Computed values

szomolnokite (FeSO4·H2O) [C2/c]
functional: r2SCAN
bulk modulus B0: 51 GPa
measured: bulk modulus 45.2 GPa (high-pressure XRD)

erbium bismuth tungsten oxide (ErBiW2O9) [Pnma]
functional: PBEsol
E_f: -2.38 eV per atom